β-cristobalite SiO2 in I-42d, #122
functional: PBEsol
lattice constant a: 5.002 Å
cell length c: 7.352 Å
calculated density: 2.170 g/cm³
nearest-neighbor distance averaged over all atoms: 1.621 Å
measured: a = 5.07, c = 7.17 Å (β-cristobalite); SiO2 (α-tridymite): density 2.26 g/cm³

NaSe in Cmce, #64
functional: LDA
remark: doubtful: it relaxed to a cell whose proportions differ from the given one's by over 8%
calculated VBM–CBM gap: 0.49 eV

BiSn4Au5 in P3m1, #156
functional: r2SCAN+SOC
remark: doubtful: it includes the strain energy of another functional's geometry
ΔEf: 0.03 eV atom⁻¹

Rb2Ge2Se5 in P21/c, #14
functional: PBEsol
ΔEf: -0.67 eV atom⁻¹

Cs3ClBr2 in P-3m1, #164
functional: LDA
remark: doubtful
hole effective mass (harmonic mean over directions): 1.783 m0

Ag2HgGeTe4 in Pmn21
functional: HSE06
calculated VBM–CBM gap: 0.32 eV

SnGeSeTe in R3m, #160, +2% uniaxial strain along [0001]
functional: rVV10
calculated Eg^dir: 0.500 eV

Ga2Hg2Sr in P4/nmm, #129, -2% biaxial strain in the (110) plane
functional: r²SCAN
lattice constant a: 4.565 Å
cell length c: 11.21 Å
calculated density: 8.941 g/cm³
nearest-neighbor distance averaged over all atoms: 2.814 Å
minimum distance from Ga to its nearest neighbors: 2.596 Å
first-shell Ga bond distance (max.): 2.741 Å

AgCuCdSiTe4 in I-4, +0.8% biaxial strain in the (001) plane
functional: mTASK
calculated VBM–CBM gap: 1.19 eV

VReFe4 in F-43m, +2% biaxial strain in the (001) plane, other dimensions held
functional: PBEsol+DMFT
long-time d-shell moment in the paramagnet (maximum over sites): 0.740 μB
max. instantaneous d moment: 1.935 μB
quasiparticle mass enhancement: 1.853

CV2 in P-3m1, #164, +2.4% uniaxial strain along [0001]
functional: GFN1-xTB (tight binding)
atomic volume: 10.9 Å^3/atom
measured: unstrained CV2 (Pbcn): volume 10.99 Å³/atom (diffraction)

BiNa2Rb in Pmmn, #59
functional: HSE06
calculated Eg^dir: 0.306 eV

RuLiCs2C6N6 in Fm-3m, #225
functional: MACE-MPA-0 (machine-learned potential)
C11: 61.97 GPa
C12: 26.68 GPa
C44: -4.14 GPa

GaAlSbAs in Pmm2
functional: v2-sregTM
lowest photon energy hν with α ≥ 10 μm⁻¹: 1.888 eV
optical reflectivity at a wavelength of 589 nm: 38.58 %
real refractive index (589 nm): 4.131
imaginary refractive index (589 nm): 0.759
real refractive index (193 nm): 0.915
imaginary refractive index (193 nm): 2.453

Hg4ZnSe2Te3 in I-4m2, #119, +1% biaxial strain in the (001) plane, other dimensions held
functional: Stillinger-Weber (force field)
E_strained − E_unstrained: 1.955 meV per atom
half-trace of the in-plane stress tensor (compression negative): 1.017 GPa

C4H6S2 in Fdd2, #43
functional: r2SCAN+D3(BJ)
remark: doubtful
hole effective mass (harmonic mean over directions): 4.692 m0

Ti8Ir in I4/mmm, at 8 GPa
functional: r²SCAN
calculated VBM–CBM gap: 0.00 eV

PdCr2Te6 in P-31m, #162, at 4 GPa
functional: PBEsol+DMFT
calculated VBM–CBM gap: 0.00 eV

MnCr3Pt12 in Im-3m
functional: optB88-vdW
remark: doubtful: it includes the strain energy of another functional's geometry
ΔEf: -0.25 eV atom⁻¹

AuPd2V in R-3m, #166
functional: HSE06
density of states N(E) averaged over approximately EF ± 0.2 eV: 0.678 states/eV per atom
average Fermi velocity: 5.430 10⁵ m/s
structural energy difference relative to the P4/mmm form: 54.24 meV per atom

Pd4S in P-421c, #114
functional: PBEsol
lattice constant a: 5.100 Å
cell length c: 5.544 Å
calculated density: 10.54 g/cm³
nearest-neighbor distance averaged over all atoms: 2.334 Å
measured: a = 5.115, c = 5.59 Å (tetragonal, Pd4Se type), density 10.27 g/cm³ (single crystal, 298 K)

Cd2Pb2SSe3 in P3m1, #156
functional: HSE12
calculated VBM–CBM gap: 1.81 eV

MoV2O6 in P-31m, #162
functional: MACE-MPA-0 (machine-learned potential)
C44: 77.84 GPa
Poisson's ratio (Hill): 0.358
polycrystalline longitudinal elastic wave velocity vl: 6.992 km s⁻¹
polycrystalline transverse sound velocity: 3.292 km s⁻¹
elastic Debye temperature θD: 497.0 K

ZnMg3CsPAs2 in Pmm2, #25, -1% biaxial strain in the (010) plane
functional: PBEsol
lowest photon energy hν with α ≥ 10 μm⁻¹: 2.283 eV
optical reflectivity at a wavelength of 589 nm: 33.30 %
real refractive index (589 nm): 3.693
imaginary refractive index (589 nm): 0.351
real refractive index (193 nm): 0.978
imaginary refractive index (193 nm): 1.955